First-principles data

| formula | space group | system | lab value | functional | theoretical band gap [eV] |
|---|---|---|---|---|---|
| layered perovskite Ca3Ti2O7 | - | +0.75% equibiaxial strain in (001) | unstrained Ca3Ti2O7 (Cmc21): band gap 3.94 eV (single crystal, 300 K, optical absorption) | HSE06 | 3.98 |
| ZrTiSn2Se2 | P4mm, tetragonal | - | - | PBEsol | 0.00 |
| ScPt2Sn | Cmcm, orthorhombic | - | - | mBEEF | 0.00 |
| In2CoNiSn2 | R3m, rhombohedral | - | - | BEEF-vdW | 0.00 |
| C10H8BrN3O2 | P21/m, monoclinic | +2% biaxial strain in (001), no Poisson relaxation | - | GW (G0W0 from r2SCAN) | 5.04 |
| SiGe4 | R-3m | +1% biaxial strain in the (11-20) plane | unstrained Ge0.8Si0.2 (diamond, random alloy, Fd-3m): band gap 0.85 eV (300 K) | HSE06 | 0.89 |
| HfZrNb4Mo2C6 | Pm | - | - | r²SCAN | 0.00 |
| Ca2LaBiO6 | R-3, rhombohedral | - | - | r²SCAN | 2.81 |
| ruthenium monosilicide | P21/c, monoclinic | - | RuSi (P213): band gap 0.26 eV (electrical transport) | SOGGA | 0.00 |
| Ti3Si | Pm-3n, cubic | - | - | rev-vdW-DF2 | 0.00 |
| Mg2Hg2SSe3 | R3m, rhombohedral | - | - | EV93 | 0.57 |
| C14H10N4S4 | C2/m, monoclinic | uniaxially strained by -2.4% along [001] | - | HSE06+D3(BJ) | 0.00 |